Computed values

CoAl3 (Pm-3m) (uniaxial strain ε = +3% along [111]) was studied in MEAM (force field) (remark: without LO-TO splitting), where its highest optical phonon frequency at Γ equals 406 cm⁻¹. As measured, Si0.5Ge0.5 (diamond-type random alloy, Fd-3m) has a highest zone-centre phonon of 490 cm⁻¹ (film, 300 K, Raman scattering). Within DFT (PBE), ordered Si0.5Ge0.5 (P3m1) (uniaxial strain ε = -1.5% along [1-100]) (remark: without LO-TO splitting) is found to have a highest optical phonon frequency at Γ of 464 cm⁻¹.